DFT results

| formula | symmetry | system | experiment | functional | result |
|---|---|---|---|---|---|
| KGaS2 | I4/mcm | - | - | r2SCAN | mean clamped-ion dielectric constant 4.322; n∞ (orientational average) 2.079; birefringence n∥ − n⊥ relative to the optic axis 0.266 |
| SnTiS2Se2 | #6 | under an applied pressure of 6 GPa | - | HSE06+D3(BJ) | calculated bandgap 0.0 eV |
| CuCNSe | #160 | - | - | vdW-DF-cx | c13 32.30 GPa; c33 165.9 GPa; c44 4.74 GPa; Poisson's ratio νH in the Hill approximation 0.386; polycrystalline longitudinal elastic wave velocity vl 4.032 km/s; transverse acoustic velocity vT in polycrystalline form 1.735 km/s |
| SiGe | P-3m1 | - | - | RPA@r2SCAN | total energy per atom referenced to the zinc-blende (B3) structure 19.12 meV/atom |
| SrCaIr4Ge4 | Cmmm | - | - | r2SCAN | mean interatomic distance between calcium and its 16 nearest neighbouring atoms 3.305 Å |
| 2H-GaP | - | - | GaP (F-43m): volume 20.24 Å³/atom (diffraction) | PBEsol | V/N 20 Å3/atom |
| C15 Laves phase Pt2Ba | - | - | a = 7.92 Å (C15 Cu2Mg type) | r2SCAN | density ρ 13.73 g/cm^3; mean distance to the closest neighbouring atom 2.988 Å; lattice parameter along the a axis 7.991 Å; average distance from the Pt site to its 6 nearest neighbors 2.825 Å |
| RhLa2Ca2 | #123 | - | - | PBEsol | DOS within ~0.2 eV of EF 0.989 states/eV per atom; Voigt–Reuss–Hill shear modulus 17.71 GPa; VRH-averaged elastic modulus E 45.84 GPa; c11 77.11 GPa; c12 24.41 GPa; c13 19.52 GPa |